Computed values

1. Al7CuGeSc3 in Pmmm, #47, (1 1 2)-oriented surface: r2SCAN surface energy per unit area 1.4 J/m^2
2. ordered Hf0.75Zr0.25C in Pm-3m, #221: anisotropic Eliashberg theory in r2SCAN Tc (anisotropic Eliashberg, r2SCAN) 0.0 K
3. B2BeO4 in I-4, #82, temperature: 300: Boltzmann equation in r2SCAN orientationally averaged κ_lat at 300 K from r2SCAN 147.5 W/(m·K), r2SCAN BTE phonon thermal conductivity κph in the direction of poorest heat conduction at 300 K 133.72 W/(m·K), κL,max/κL,min at 300 K (r2SCAN, BTE) 1.31, average phonon broadening relative to mode frequency at 300 K from the BTE with the r2SCAN functional 0.21 %, coherence fraction κC/(κP + κC) at 300 K from r2SCAN BTE calculations 0.07 %
4. Ba6HfO8 in Fm-3m, #225: HSE06 theoretical direct gap Eg^dir 3.81 eV
5. BiKMg2Se in P2/m, #10, (1 1 -1)-oriented surface: r2SCAN+rVV10 ionisation energy 3.9 eV
6. zinc-blende HgSe in F-43m: r2SCAN+rVV10 ρ_calc 8.00 g/cm^3, energy relative to the most stable decomposition products 24 meV per atom, cohesive energy (E_coh) 1.95 eV atom⁻¹, Fermi-level density of states 0.01 per eV per atom [experiment: density = 8.26 g/cm³ (cubic), cohesive energy = 1.82 eV per atom (298 K)]
7. ReB2-type MnB2 in P63/mmc: r2SCAN bulk modulus K 262 GPa [experiment: MnB2 (P6/mmm): bulk modulus = 169.9 GPa (powder, X-ray diffraction in a diamond anvil cell)]
8. PbTa2O6 in R-3m: r2SCAN volume per atom 14 Å³ per atom
9. ordered W0.5Mo0.5S2 in Pmma, #51: r2SCAN+rVV10 net magnetization 0.0 μB/atom
10. C in Fd-3m: r2SCAN+rVV10 ρ_calc 3.54 g/cm^3, energy relative to the most stable decomposition products 72 meV per atom, cohesive energy (E_coh) 7.64 eV atom⁻¹ [experiment: density = 3.51 g/cm³ (diamond, 298 K, type I), cohesive energy = 713 kJ/mol (diamond, enthalpy of atomization)]
11. D022 Pt3V in I4/mmm, #139: r2SCAN net magnetization 0.0 μB/atom [experiment: saturation moment per atom = 0.025 μB (4.2 K, high-field magnetization to 150 kOe)]
12. Sr3YO4 in I4/mmm: r2SCAN, from the optical spectrum plasma frequency of the Drude term 3.73 eV
13. Mg9MnO8(AsO4)2 in R-3m: r2SCAN+U+rVV10 shear modulus 95 GPa, elastic modulus (E) 234 GPa
14. CaAl4As4 in P3m1: r2SCAN volume per atom 23 Å³ per atom
15. ordered CdSe0.5S0.5 in P-4m2, #115: HSE06 theoretical direct gap Eg^dir 1.72 eV
16. BiThTe in P4/nmm, spin-orbit: if heavy: the Boltzmann equation for a metal (r2SCAN, scaled by Ziman's formula, with PBEsol's spin-orbit correction) phonon-limited resistivity at 77 K from the Ziman formula (r2SCAN, including any spin-orbit correction) 6.57 uOhm cm
17. AuCu2Ga8 in P4/mmm, #123, (0 0 1)-oriented surface: r2SCAN electron work function 4.6 eV
18. Al2F7In in Pmc21, #26: r2SCAN E_form -3.5 eV atom⁻¹
19. Cd4Os7Pr23 in P63mc, #186: r2SCAN E_form -0.2 eV atom⁻¹
20. CaAl3NOF12 in R3m: r2SCAN+rVV10 bulk modulus K 47 GPa
21. ordered OsTe0.75Se0.5S0.75 in R3, #146: r2SCAN+rVV10 E_form -0.3 eV atom⁻¹
22. CrO6Sr2V in Fm-3m, #225: r2SCAN+U ρ_calc 5.49 g/cm^3, energy relative to the most stable decomposition products 50 meV per atom
23. Rb3Cu5Se5 in C2221, (130) surface: PBEsol (remark: perhaps lowered by a distortion) surface energy per unit area 0.2 J/m^2
24. InKSiTe4 in I222, #23, temperature: 300: derived from AMSET without the carriers' screening of phonons (r2SCAN's bands fitted to HSE06's, with spin-orbit coupling), and from the phonons' Boltzmann equation (r2SCAN) dimensionless figure of merit at 900 K, optimised over electron concentration, with the phonon thermal conductivity scaled from 300 K 0.95